Relaxed structures from a DFT study of Be on Zn's site in ZnTe (F-43m)

They can include metastable forms and reference structures, such as a clean host or a free molecule. Learned potentials proposed many of the starting structures, and made any amorphous part.

A periodic cell (BeTe27Zn26), relaxed in r2SCAN+rVV10:
54
Lattice="9.1221 0 -9.1221 0 9.1221 -9.1221 9.1221 9.1221 0" pbc="T T T"
Te 10.546 10.552 -16.817
Te 16.792 16.794 -16.792
Te 13.679 13.676 -16.731
Zn 9.119 6.108 -15.215
Zn 12.137 9.142 -15.226
Zn 15.2 12.171 -15.198
Zn 12.167 15.206 -15.201
Te 10.644 7.605 -13.682
Te 7.601 10.64 -13.681
Te 13.683 10.632 -13.683
Te 10.639 13.672 -13.69
Te 16.73 13.677 -13.679
Te 13.684 16.726 -13.683
Zn 6.08 6.082 -12.162
Zn 12.165 6.089 -12.163
Zn 9.123 9.128 -12.159
Zn 12.17 12.169 -12.165
Zn 9.122 3.021 -12.136
Zn 15.228 9.134 -12.138
Zn 9.137 15.222 -12.146
Te 10.641 4.563 -10.643
Te 7.597 7.6 -10.643
Te 13.683 7.601 -10.642
Te 4.564 10.645 -10.638
Te 10.644 10.642 -10.644
Te 16.815 10.553 -10.552
Te 7.606 13.683 -10.639
Te 13.685 13.678 -10.634
Te 10.576 16.793 -10.572
Zn 6.106 3.021 -9.126
Zn 12.133 3.024 -9.117
Zn 3.028 6.109 -9.119
Zn 9.121 6.09 -9.122
Zn 15.22 6.105 -9.117
Zn 6.083 9.129 -9.118
Zn 12.161 9.126 -9.122
Zn 9.124 12.168 -9.119
Be 9.121 18.212 -9.123
Te 7.598 4.562 -7.604
Te 4.561 7.605 -7.597
Te 10.643 7.597 -7.601
Te 7.601 10.642 -7.598
Te 13.679 10.641 -7.605
Te 10.64 13.684 -7.602
Zn 6.099 0.008 -6.1
Zn 9.119 3.024 -6.107
Zn 3.041 3.05 -6.08
Zn 6.082 6.089 -6.076
Zn 9.122 9.124 -6.08
Te 4.561 4.56 -4.56
Te 7.604 7.599 -4.556
Te 10.642 10.64 -4.563
Zn 3.028 0.01 -3.02
Zn 6.084 3.05 -3.038

A periodic cell (BeTe64Zn63), relaxed in r2SCAN+rVV10:
128
Lattice="-12.1628 0 12.1628 0 12.1628 12.1628 -12.1628 12.1628 0" pbc="T T T"
Zn -6.078 3.042 3.039
Zn -9.123 6.087 3.04
Zn -3.039 6.08 3.039
Te -4.561 4.56 4.561
Te -7.601 7.601 4.562
Te -10.646 10.642 4.558
Te -13.683 13.68 4.556
Zn -9.124 3.042 6.085
Zn -3.039 3.042 6.079
Zn -6.081 6.085 6.082
Zn -15.203 9.125 6.084
Zn -9.124 9.127 6.078
Zn -3.039 9.126 6.085
Zn -18.244 12.16 6.081
Zn -12.163 12.167 6.08
Zn -9.124 15.205 6.081
Te -7.602 4.56 7.603
Te -10.641 7.601 7.603
Te -4.561 7.601 7.602
Te -13.681 10.644 7.603
Te -7.602 10.641 7.603
Te -16.724 13.683 7.603
Te -10.644 13.68 7.603
Te -13.682 16.723 7.602
Zn -6.085 3.042 9.125
Zn -15.202 6.082 9.123
Zn -9.124 6.08 9.124
Zn -3.039 6.087 9.123
Zn -18.241 9.125 9.124
Zn -12.164 9.125 9.123
Zn -6.077 9.126 9.124
Zn -21.309 12.159 9.148
Zn -15.203 12.164 9.123
Zn -9.123 12.165 9.122
Zn -12.162 15.205 9.123
Zn -6.081 15.203 9.123
Zn -9.123 18.244 9.123
Te -10.645 4.556 10.645
Te -13.682 7.602 10.644
Te -7.602 7.601 10.642
Te -16.723 10.644 10.646
Te -10.643 10.641 10.643
Te -4.557 10.643 10.646
Te -19.77 13.679 10.643
Te -13.683 13.681 10.643
Te -7.603 13.68 10.644
Te -16.723 16.723 10.643
Te -10.645 16.722 10.646
Te -13.681 19.766 10.643
Zn -9.158 3.009 12.167
Zn -18.239 6.08 12.157
Zn -12.164 6.083 12.162
Zn -21.306 9.147 12.158
Zn -15.203 9.125 12.162
Zn -9.123 9.124 12.163
Zn -18.245 12.167 12.164
Zn -12.163 12.165 12.163
Zn -6.08 12.166 12.163
Zn -15.203 15.205 12.164
Zn -9.123 15.205 12.162
Zn -18.25 18.242 12.17
Zn -12.161 18.251 12.165
Zn -15.181 21.308 12.168
Be -12.162 24.307 12.163
Te -22.892 13.59 13.595
Te -13.605 22.878 13.601
Te -13.681 4.556 13.681
Te -16.724 7.602 13.685
Te -10.644 7.601 13.682
Te -19.768 10.643 13.68
Te -13.683 10.641 13.683
Te -7.603 10.643 13.681
Te -16.721 13.68 13.683
Te -10.642 13.681 13.684
Te -4.555 13.68 13.683
Te -19.785 16.7 13.682
Te -13.68 16.722 13.681
Te -7.602 16.722 13.683
Te -16.714 19.772 13.684
Te -10.642 19.768 13.685
Zn -12.162 3.008 15.168
Zn -9.124 6.082 15.202
Zn -18.248 9.128 15.202
Zn -12.162 9.124 15.203
Zn -6.084 9.125 15.202
Zn -21.316 12.173 15.174
Zn -15.203 12.165 15.204
Zn -9.123 12.163 15.204
Zn -18.244 15.204 15.202
Zn -12.164 15.204 15.204
Zn -15.202 18.244 15.203
Zn -12.171 21.311 15.181
Zn -15.177 24.321 15.176
Te -13.683 7.6 16.724
Te -16.723 10.641 16.724
Te -10.645 10.643 16.723
Te -19.781 13.68 16.708
Te -13.681 13.679 16.724
Te -7.602 13.682 16.724
Te -22.809 16.7 16.702
Te -16.724 16.723 16.725
Te -10.643 16.722 16.724
Te -19.764 19.761 16.724
Te -13.684 19.773 16.715
Te -16.712 22.802 16.711
Zn -9.123 9.124 18.242
Zn -18.245 12.172 18.244
Zn -12.162 12.166 18.247
Zn -15.202 15.203 18.244
Zn -24.318 18.242 18.239
Zn -18.244 18.247 18.244
Zn -12.17 18.242 18.25
Te -13.679 10.642 19.767
Te -16.707 13.678 19.781
Te -10.642 13.68 19.771
Te -19.763 16.723 19.764
Te -13.681 16.7 19.785
Te -22.806 19.774 19.776
Te -16.724 19.762 19.765
Te -19.776 22.801 19.776
Zn -15.173 12.169 21.313
Zn -12.167 15.171 21.319
Zn -24.317 21.312 21.311
Te -16.704 16.701 22.807
Te -19.773 19.772 22.804
Te -13.596 13.587 22.893
Te -22.882 22.879 22.887
Zn -15.17 15.171 24.32

A periodic cell (BeTe27Zn26), relaxed in HSE06:
54
Lattice="9.1221 0 -9.1221 0 9.1221 -9.1221 9.1221 9.1221 0" pbc="T T T"
Zn 15.227 15.231 -18.234
Te 10.538 10.54 -16.829
Te 16.806 16.808 -16.807
Te 13.679 13.676 -16.734
Zn 9.113 6.111 -15.221
Zn 12.133 9.145 -15.231
Zn 15.201 12.172 -15.198
Zn 12.167 15.204 -15.199
Te 10.641 7.603 -13.686
Te 7.602 10.641 -13.685
Te 13.684 10.629 -13.682
Te 10.632 13.675 -13.688
Te 16.733 13.677 -13.678
Te 13.682 16.729 -13.683
Zn 12.164 6.089 -12.161
Zn 9.123 9.129 -12.161
Zn 12.168 12.171 -12.166
Zn 15.201 15.205 -12.164
Zn 9.117 3.016 -12.132
Zn 15.235 9.139 -12.133
Zn 9.138 15.231 -12.138
Te 10.639 4.557 -10.642
Te 7.599 7.599 -10.644
Te 13.687 7.602 -10.641
Te 4.558 10.641 -10.638
Te 10.643 10.643 -10.643
Te 7.605 13.684 -10.641
Te 13.686 13.677 -10.633
Te 10.563 16.809 -10.556
Te 16.822 10.545 -10.542
Zn 6.111 3.017 -9.127
Zn 12.13 3.018 -9.113
Zn 3.022 6.11 -9.126
Zn 9.121 6.088 -9.121
Zn 6.083 9.129 -9.119
Zn 12.161 9.127 -9.121
Zn 9.124 12.169 -9.119
Be 9.119 18.218 -9.125
Te 7.601 4.557 -7.602
Te 4.556 7.604 -7.6
Te 10.643 7.597 -7.599
Te 7.602 10.642 -7.599
Te 13.684 10.639 -7.604
Te 10.641 13.686 -7.601
Zn 6.105 0.003 -6.103
Zn 3.041 3.048 -6.08
Zn 9.128 3.017 -6.112
Zn 6.083 6.09 -6.079
Zn 9.122 9.126 -6.079
Te 4.561 4.56 -4.56
Te 7.605 7.599 -4.555
Te 10.642 10.639 -4.559
Zn 3.021 0.004 -3.016
Zn 6.083 3.048 -3.037

A periodic cell (BeTe27Zn26), relaxed in DD-RSH-CAM:
54
Lattice="9.1221 0 -9.1221 0 9.1221 -9.1221 9.1221 9.1221 0" pbc="T T T"
Zn 12.126 12.135 -18.231
Zn 15.23 15.234 -18.231
Te 10.526 10.529 -16.84
Te 16.818 16.819 -16.818
Te 13.679 13.677 -16.737
Zn 9.11 6.114 -15.225
Zn 12.128 9.149 -15.235
Zn 9.132 12.134 -15.239
Zn 15.2 12.173 -15.197
Zn 12.168 15.203 -15.198
Te 10.641 7.604 -13.689
Te 7.602 10.642 -13.687
Te 13.685 10.626 -13.682
Te 10.629 13.675 -13.688
Te 16.736 13.677 -13.678
Te 13.682 16.732 -13.683
Zn 12.163 6.089 -12.161
Zn 9.123 9.128 -12.162
Zn 12.169 12.172 -12.167
Zn 15.2 15.204 -12.165
Zn 3.017 9.123 -12.134
Zn 15.239 9.143 -12.129
Zn 18.235 12.133 -12.128
Zn 9.142 15.234 -12.134
Te 10.639 4.556 -10.642
Te 7.599 7.6 -10.644
Te 13.69 7.603 -10.641
Te 4.556 10.642 -10.638
Te 10.643 10.644 -10.643
Te 7.606 13.687 -10.641
Te 13.686 13.678 -10.63
Te 16.834 10.534 -10.53
Te 10.552 16.821 -10.545
Zn 3.019 6.114 -9.129
Zn 9.121 6.087 -9.121
Zn 6.082 9.128 -9.119
Zn 12.162 9.126 -9.121
Zn 15.237 12.134 -9.132
Zn 9.123 12.169 -9.119
Be 9.119 18.217 -9.125
Te 7.601 4.555 -7.603
Te 4.554 7.605 -7.599
Te 10.643 7.597 -7.599
Te 7.601 10.643 -7.598
Te 13.685 10.64 -7.604
Te 10.641 13.689 -7.601
Zn 6.108 -0.001 -6.107
Zn 3.04 3.047 -6.081
Zn 6.083 6.09 -6.079
Zn 9.122 9.125 -6.078
Te 4.561 4.56 -4.56
Te 7.605 7.599 -4.553
Te 10.641 10.64 -4.557
Zn 6.084 3.047 -3.036
